Simulation summary

Q: What does PBEsol give for LiHgC₁₂ [P6/mmm, #191] (remark: doubtful: it relaxed to a cell whose proportions differ from the given one's by over 8%)?
A: The mean atomic volume is 12.2 Å^3/atom.

Task: estimate the PET-OMat-S (machine-learned potential) result for Fe₄AlGaO₈ [F-43m, #216].
Answer: mean atomic volume 10.6 Å^3/atom

Q: What does GFN1-xTB (tight binding) give for Ga₅PAs₄ [I-4m2, #119]?
A: The mean atomic volume is 23.7 Å^3/atom.

Task: estimate the PBEsol result for Lu₂AsPO₈ [I-4m2, #119] (+0.8% biaxial strain in the (100) plane).
Answer: mean atomic volume 11.9 Å^3/atom

Experimentally, unstrained Cu3Sn (Pmmn) has a volume of 14.05 Å³/atom (diffraction).
Q: What does r2SCAN+rVV10 give for ε-Cu₃Sn [Pmmn, #59] (-2.4% biaxial strain in the (001) plane)?
A: The mean atomic volume is 13.7 Å^3/atom.

Task: estimate the PBEsol result for B27 titanium monosilicide (+3% biaxial strain in the (010) plane).
Answer: mean atomic volume 15.1 Å^3/atom

As measured, unstrained AgO (C2/c) has a volume of 13.33 Å³/atom (diffraction).
Q: What does r²SCAN give for AgO [P42/mmc] (-1.6% biaxial strain in the (001) plane)?
A: The mean atomic volume is 14.3 Å^3/atom.

Q: What does PBEsol give for Ge2SiC [P-4m2]?
A: The mean atomic volume is 16.4 Å^3/atom.

Q: What does PBE give for Co3NiAl4 [R3]?
A: The mean atomic volume is 12.2 Å^3/atom.

Task: estimate the SevenNet-l3i5 (machine-learned potential) result for TiSn₃S₈ [R-3m, #166].
Answer: mean atomic volume 23.5 Å^3/atom

Q: What does PBEsol give for BSbO₄ [I-4, #82]?
A: The mean atomic volume is 13.2 Å^3/atom.

Q: What does MS2 give for TiSiO₄ (titanium orthosilicate) [Cmmm, #65]?
A: The mean atomic volume is 9.2 Å^3/atom.

Task: estimate the PBEsol result for Pb₂TiRuO₆ [I4/m, #87] (-1.6% uniaxial strain along [001]).
Answer: mean atomic volume 12.0 Å^3/atom

In experiments on BeF2 (P6222), the volume is 12.43 Å³/atom (diffraction).
Q: What does PBE give for stishovite-type beryllium fluoride?
A: The mean atomic volume is 8.0 Å^3/atom.

Q: What does SevenNet-0 (machine-learned potential) give for WAlN₂ [P3m1, #156] (+3% biaxial strain in the (0001) plane)?
A: The mean atomic volume is 12.1 Å^3/atom.

Task: estimate the PBEsol result for AlC [P6₃/mmc, #194].
Answer: mean atomic volume 11.4 Å^3/atom